compound, space group, system, functional, remark, result, experimental value
LiLuTe2, P-3m1, "V_Te^{×}, 36-atom cell, from the pure elements", SevenNet-0 (machine-learned potential), -, energy of formation 2.7 eV, -
CaCo2SiGe, I4mm, -, r²SCAN+rVV10, -, heat of formation -0.5 eV/atom, -
ytterbium nickel borocarbide, I4/mmm, "Fe_Ni, 25% Fe", r²SCAN, doubtful, "lattice parameter along the a axis 3.501 angstrom; unit-cell parameter c 10.33 angstrom; doped-site bond distance d_avg, averaged over the 4 nearest neighbours 2.000 angstrom; relative change in mean atomic volume 0.036 %", -
Ba2CdS3, Pnma, "Se substituting for S (site 1 of 3), 1 in 24", r²SCAN, -, "lattice parameter along the a axis 8.995 angstrom; b-axis lattice constant 4.378 angstrom; unit-cell parameter c 17.40 angstrom; doped-site bond distance d_avg, averaged over the 2 nearest neighbours 2.661 angstrom; relative change in mean atomic volume 0.496 %", -
(10-10) ScAl5N6 surface, P31m, 14.3 Å film, optB86b-vdW, doubtful: it includes the strain energy of another functional's geometry, surface energy γ 2.5 J m-2, -
(010) ScWN3 surface, P21/m, 6.9 Å film, r²SCAN, -, valence band maximum below the vacuum level 4.5 eV, -
Sr2ZnO2I2, I4/mmm, -, r²SCAN+D4, -, m_e* 0.37 mₑ, -
(11-20) La2NiCuO6 surface, R-3, 10.9 Å film, LDA, doubtful: it includes the strain energy of another functional's geometry, surface energy γ 1.4 J m-2, -
CoAuAgSn2, P3m1, "V_Au^{×}, 30-atom cell", HSE06, -, density of electronic states g(E) within roughly 0.4 eV on either side of the Fermi level 0.321 states/eV per atom; DOS spin polarization near E_F -13.35 %; highest spin moment of any atom 1.616 Bohr magnetons, -
Sn3Ge3Si8, R3m, -, HSE06, -, calculated largest gap near E_F 0.530 eV; calculated energy gap between occupied and unoccupied states 0.530 eV, -
Mg2Sc3Pd3, P63/mcm, "Lu_Sc, 1 in 12", rev-vdW-DF2, doubtful: it includes the strain energy of another functional's geometry, energy of substitution -0.1 eV, -
La14YAl, P4/mmm, "V_La^{×} (site 1 of 5), 32-atom cell, from the pure elements", GGA-PBEsol, -, energy of formation 1.3 eV, -
TiFePt14, P4/mmm, "V_Pt^{×} (site 4 of 5), 32-atom cell, from the pure elements", r²SCAN, -, energy of formation 1.2 eV, -
Sc5AsTe5, C2/m, -, r²SCAN+SOC, -, density of electronic states g(E) within roughly 0.4 eV on either side of the Fermi level 0.391 states/eV per atom, -
(101) VW surface, P4/nmm, 8.2 Å film, GGA-PBEsol, -, surface energy γ 3.4 J m-2, -
In2PbF4, -, "Pb_In^{×} in a sheet, 28-atom cell", r²SCAN+rVV10, doubtful, work function φ 2.9 eV, -
Ag4SbSe4, C2/m, -, LDA, -, calculated E_g 0.0 eV, -
BaSb2P, C2/m, "neutral Ba vacancy, 32-atom cell, from the pure elements", r²SCAN, -, energy of formation 4.3 eV, -
gold, Im-3m, -, GW (G₀W₀@PBEsol), -, calculated E_g 0.0 eV, "Au (Fm-3m): band gap 0 eV (a metal, no gap)"
Ag2CuVTe4, P-42m, -, BEEF-vdW, -, absorption edge at α = 10 μm⁻¹ 1.176 eV; optical reflectivity at a wavelength of 589 nm 32.58 %; n at 589 nm 2.721; imaginary refractive index (589 nm) 1.516; n at 193 nm 1.824; imaginary refractive index (193 nm) 1.868, -
Mg2SiGeO6, Cm, -, GGA-PBEsol, -, mean atomic volume 11 Å^3/atom, -
MgMnBi2S4Cl2, C2/m, "(010) surface, 5.7 Å film", GGA-PBEsol, not the ground state, highest spin moment of any atom 3.860 Bohr magnetons, -
Pt2Pd2Sn, C2/m, -, LDA, doubtful: it includes the strain energy of another functional's geometry, heat of formation -0.3 eV/atom, -
Mn5Si3-type Y5Si3, -, -, LDA, -, density of electronic states g(E) within roughly 0.4 eV on either side of the Fermi level 0.682 states/eV per atom, -
(001) Ni3In4 surface, C2/m, 9.8 Å film, HSE06, -, calculated E_g 0.0 eV, -
cobalt aluminide, P213, -, PET-OMat-S (machine-learned potential), -, mean atomic volume 12 Å^3/atom, -
AmO2, Fm-3m, -, GGA-PBEsol, doubtful, density of electronic states g(E) within roughly 0.4 eV on either side of the Fermi level 0.901 states/eV per atom; DOS spin polarization near E_F 100 %, -
RhTaO4, P2/c, -, r²SCAN+rVV10, -, mean atomic volume 11 Å^3/atom, -
LaTi2Ir2, I4/mmm, "V_La^{×}, 25-atom cell, from the pure elements", GGA-PBEsol, -, energy of formation 4.1 eV, -
Nb2Cr3Fe, R-3m, "Ta_Nb, 1 in 8", r²SCAN, -, energy of substitution -0.2 eV, -
beta-zinc diphosphide, -, "Be_P (site 1 of 4), 1 in 32", HSE06, -, calculated largest gap near E_F 1.443 eV; calculated energy gap between occupied and unoccupied states 0.000 eV, "undoped ZnP2 (beta, monoclinic, P21/c): band gap 1.6 eV (exciton optical spectroscopy)"
potassium metatitanate, Cmcm, "Sr_K, 1 in 12", HSE06, -, calculated largest gap near E_F 3.709 eV; calculated energy gap between occupied and unoccupied states 1.611 eV; net spin magnetic moment per cell 1 Bohr magnetons; highest spin moment of any atom 0.578 Bohr magnetons, -